Simulation summary

Formula  Space group  Functional  Modulus of elasticity in shear [GPa]  Young's modulus (Y) [GPa]  observed
Ca5Pd2  C2/c  DFT (r2SCAN)  15  39  -
Ta4Ga2C  Pbam  DFT (r2SCAN)  119  298  -
SnBa4S5  R-3m, #166  r²SCAN+rVV10  26  66  -
Th4GeAs3  Pm-3m  r²SCAN+rVV10  55  141  -
Fe7Ge3  C2/m, #12  DFT (r2SCAN)  53  142  -
SnBaO3  R-3, #148  DFT (r2SCAN)  40  106  SnBaO3 (Pm-3m): shear modulus = 99.9 GPa (polycrystal, 95% dense, ultrasonic pulse-echo); SnBaO3 (cubic, Pm-3m): Young's modulus = 244 GPa (ceramic, 298 K, about 95% dense)
NiTaAs  Pnma, #62  DFT (r2SCAN)  75  200  -
NiRuS4  P21/c  DFT (r2SCAN)  96  231  -
Cd5OS4  I-4m2, #119  r²SCAN+rVV10  15  42  -
HfCrB4  Cmmm  DFT (r2SCAN)  224  521  -
Ni5Zr3  Cmcm, #63  DFT (r2SCAN)  27  77  -
SrMg9Cu3  C2/m  DFT (r2SCAN)  23  59  -